First-principles data

r2SCAN+U predicts that Nd2CuO4 (space group Cmce) has an average volume per atom of 13.1 A^3/atom. Measurements on Nd2CuO4 (I4/mmm) find a volume of 13.53 Å³/atom (diffraction).